First-principles data

crystal & symmetry & method & volume [A^3/atom] & measured \\
\hline
TiNbCu2Ga4 & I4/mmm & r²SCAN+rVV10 & 14 & - \\
HB₄O₅F₃ & No. 4 & r2SCAN & 9 & - \\
RuMgGe & No. 107 & r2SCAN & 15 & - \\
NbSb & No. 63 & r²SCAN+rVV10 & 22 & - \\
Sr₄Zr₃C₁₀N₂₀ & No. 7 & r2SCAN & 17 & - \\
Ca₆Ge₂Se₃S₅ & No. 8 & HSE06 & 24 & - \\
PbCl2-type ThS₂ & - & r²SCAN+rVV10 & 22 & volume = 22.29 Å³/atom (diffraction) \\
LaAs₂ & No. 9 & r²SCAN+rVV10 & 25 & volume = 24.90 Å³/atom (295 K, diffraction) \\
Ir₄Ca₃Ge₄ & No. 217 & r2SCAN & 20 & - \\
Nb₄Na₂O₁₁ & No. 35 & r2SCAN & 13 & Nb4Na2O11 (C2/c): volume = 12.01 Å³/atom (diffraction) \\
Nb₂BN & No. 166 & r2SCAN & 11 & - \\
Ca3AsN & P63/mmc & r²SCAN+rVV10 & 22 & Ca3AsN (Pnma): volume = 21.59 Å³/atom (diffraction) \\
KC4N3 & R-3c & r2SCAN & 17 & - \\
Ga₄CuLaGe₂ & No. 123 & PBEsol & 19 & - \\
TaOsSb & F-43m & r2SCAN & 20 & - \\
RhCa & No. 221 & r2SCAN & 19 & - \\
BaMgSnS4 & I-4 & r2SCAN & 28 & - \\
TiCdO₃ & No. 161 & r2SCAN & 11 & TiCdO3 (Pna21): volume = 11.03 Å³/atom (diffraction) \\
ZrRb₂S₃ & No. 63 & r²SCAN+rVV10 & 30 & - \\
HfGeTe₂Se & No. 12 & r²SCAN+rVV10 & 29 & - \\
GaCuCl₄ & No. 112 & r²SCAN+D4 & 24 & volume = 24.90 Å³/atom (288 K, diffraction) \\
NaSr2Ca2 & P63/mmc & r2SCAN & 48 & - \\
MoLi₃O₄ & No. 2 & r2SCAN & 9 & - \\
α-SeO₂ & - & r2SCAN & 15 & volume = 14.58 Å³/atom (139 K, diffraction) \\